{"formula": "Ti₂AlC", "sg": "R-3m, no. 166", "xc": "DFT-HSE06", "remark": "doubtful: it includes the strain energy of another functional's geometry", "ΔHf [eV per atom]": -0.80}
{"formula": "MoVN2", "sg": "P-6", "xc": "DFT-PBEsol", "K0 [GPa]": 370}
{"formula": "ordered Pb₂SnSe₀.₅S₀.₅Te₂", "sg": "Cm, no. 8", "xc": "DFT-PBEsol", "ΔHf [eV per atom]": -0.39}
{"formula": "Ca₆Al₂C", "sg": "C2/m, no. 12", "xc": "r2SCAN-L", "remark": "doubtful: it includes the strain energy of another functional's geometry", "ΔHf [eV per atom]": -0.06}
{"formula": "Cs₂TlInF₆", "sg": "Fm-3m, no. 225", "xc": "DFT-PBEsol", "remark": "without LO-TO splitting", "maximum zone-center phonon frequency (no LO-TO splitting) [1/cm]": 482}
{"formula": "Zr₆MnFe₂Rh₃", "sg": "Cmmm, no. 65", "xc": "MACE-MPA-0 (machine-learned potential)", "Hill shear modulus [GPa]": 48.35, "modulus of elasticity (Hill average) [GPa]": 130.3, "highest Γ-point phonon frequency of the simulation cell [1/cm]": 218.2, "mixing enthalpy with respect to P4/mmm Zr₂MnRh and P4/mmm Zr₂FeRh [meV per atom]": -5.758, "Poisson's ratio (Hill)": 0.348, "speed of sound (longitudinal, polycrystalline) [km/s]": 4.974}
{"formula": "ordered Mg₀.₈Zn₀.₂O", "sg": "I4/m, no. 87", "case": "+1.5% biaxial strain in the (100) plane", "xc": "rigid-ion Morse (force field)", "elastic strain energy [meV per atom]": 4.187, "mean in-plane stress σ∥ (positive = tensile) [GPa]": 4.581}
{"formula": "moganite (silica)", "sg": "C2/c, no. 15", "case": "+1.5% biaxial strain in the (100) plane", "xc": "non-SCC DFTB (tight binding)", "mean atomic volume [Å³/atom]": 12.9, "measured": "unstrained SiO2 (C2/c): volume = 12.67 Å³/atom (298 K, diffraction)"}
{"formula": "K₄SeSO₆", "sg": "P3m1, no. 156", "xc": "DFT-HSE06", "theoretical energy band gap [eV]": 5.81}
{"formula": "C₂H₆Zn", "sg": "P2₁/c, no. 14", "case": "at 0.5 GPa", "xc": "HSE06+D3", "theoretical minimum direct energy gap [eV]": 5.739}
{"formula": "Na₂LiInBr₂Cl₄", "sg": "P1, no. 1", "xc": "DFT-PBEsol", "static εr": 6.7}
{"formula": "BaZn", "sg": "R-3m", "xc": "BEEF-vdW", "mean atomic volume [Å³/atom]": 40.9}